1. hexagonal YNiGe (P6_3/mmc): MGGAC average DOS within approximately ±0.2 eV of the Fermi level 0.836 states/eV per atom
2. tetragonal In3Au2P5 (P4/mmm), same cell size and shape as In3Ga2P5: hybrid DFT (HSE06) average DOS within approximately ±0.2 eV of the Fermi level 0.346 states/eV per atom
3. C11b NbSi2, +4.5% shear deformation between [100] and [001]: DFT (PBEsol) average DOS within approximately ±0.2 eV of the Fermi level 0.319 states/eV per atom, mean carrier speed at the Fermi energy 6.663 10⁵ m/s, energy difference ΔE with respect to the unstrained lattice 16.68 meV per atom, stress in shear 8.355 GPa
4. Pt3AuSi6 (R-3m): hybrid DFT (HSE06) average DOS within approximately ±0.2 eV of the Fermi level 0.144 states/eV per atom
5. rhombohedral NiSbSn (R-3m), under biaxial strain of -1.5% in the (0001) plane, other dimensions fixed: DFT (r2SCAN) average DOS within approximately ±0.2 eV of the Fermi level 0.474 states/eV per atom, energy difference ΔE with respect to the unstrained lattice 6.071 meV per atom, average of the two in-plane principal stresses (tension taken as positive) -3.119 GPa
6. orthorhombic YIr2B2 (Fddd): DFT (PBEsol) average DOS within approximately ±0.2 eV of the Fermi level 0.467 states/eV per atom
7. cubic Mn3Sn (Fm-3m), -4.5% uniaxial strain parallel to [001]: PBEsol+SOC (remark: not the ground state; doubtful) average DOS within approximately ±0.2 eV of the Fermi level 0.716 states/eV per atom, highest spin magnetic moment among all atomic sites 2.916 Bohr magnetons, largest single-atom μ_orb (magnitude) 0.023 Bohr magnetons [measured: unstrained Mn3Sn (hexagonal, AB-stacked breathing kagome, P63/mmc): ordered moment = 3 μB (for Mn, neutron diffraction)]
8. rhombohedral Ta3Ti5 (R32), same cell size and shape as Ta3W5: DFT (r2SCAN) average DOS within approximately ±0.2 eV of the Fermi level 1.373 states/eV per atom